Simulation summary

La3ZnCd (space group Cmcm) by PBEsol -> mean atomic volume 28.0 Å³/atom
HgGeO3 (space group R-3c) by r2SCAN -> mean atomic volume 10.7 Å³/atom
NbSnS2Se2 (space group P-3m1), +1.2% biaxial strain in the (0001) plane by LDA -> mean atomic volume 21.3 Å³/atom
CdBe3SeTe3 (space group R3m), 2 GPa by HSE06 -> mean atomic volume 23.1 Å³/atom
ordered InP0.8Sb0.2 (space group Cm), under uniaxial strain of +2% in the [100] direction by PBEsol -> mean atomic volume 27.3 Å³/atom
Cu2MnGeSe3Te (space group Cm) by HSE06 -> mean atomic volume 24.1 Å³/atom
InAl3P3As (space group P3m1) by r2SCAN -> mean atomic volume 22.4 Å³/atom
MoNi3 (space group Pm-3n) by LDA -> mean atomic volume 11.3 Å³/atom; vs experiment: MoNi3 (Pmmn): volume = 11.90 Å³/atom (diffraction)
Ga3NAs2 (space group P3m1), -1.2% biaxial strain in the (10-10) plane by HSE06 -> mean atomic volume 18.7 Å³/atom
CoGe2 (space group C2/m) by PBEsol -> mean atomic volume 14.1 Å³/atom
KFePb2O6 (space group R3) by HSE06 (remark: not the ground state; doubtful: it relaxed to a cell whose proportions differ from the given one's by over 8%) -> mean atomic volume 16.0 Å³/atom
TaZrV2N4 (space group Pmm2) by PBEsol -> mean atomic volume 9.9 Å³/atom
InGaAlP3 (space group P3m1) by r²SCAN+D3(BJ) -> mean atomic volume 21.9 Å³/atom
Ga2AlP2As (space group I-4m2) by GFN1-xTB (tight binding) -> mean atomic volume 22.5 Å³/atom
Cs2SiCl6 (space group Fm-3m) by r2SCAN -> mean atomic volume 30.0 Å³/atom
Cd2Mg4S3Se3 (space group P3m1) by PBEsol -> mean atomic volume 25.0 Å³/atom
SnPb6S3Te4 (space group Cm) by r²SCAN0 -> mean atomic volume 32.1 Å³/atom
Zr2SnS5Se (space group P3m1), at 1 GPa by PET-OMAD-S+D3(BJ) (machine-learned potential) -> mean atomic volume 20.6 Å³/atom
ScZrW4 (space group F-43m), -1.5% biaxial strain in the (111) plane by PBEsol -> mean atomic volume 17.7 Å³/atom
A15 Ta by PET-OMAD-S (machine-learned potential) -> mean atomic volume 18.0 Å³/atom; vs experiment: Ta (P-421m): volume = 18.34 Å³/atom (diffraction)
Y2PtNi (space group P4/mmm) by PBEsol -> mean atomic volume 19.6 Å³/atom
SrGa4O7 (space group C2/c) by PBEsol -> mean atomic volume 14.2 Å³/atom; vs experiment: volume = 14.11 Å³/atom (diffraction)
TiS2 (space group P63mc) by HSE06+D3(BJ) -> mean atomic volume 18.2 Å³/atom; vs experiment: TiS2 (C2/m): volume = 39.12 Å³/atom (diffraction)
ordered Zn0.75Cd0.25S (space group P-43m) by PET-OMat-S (machine-learned potential) -> mean atomic volume 21.6 Å³/atom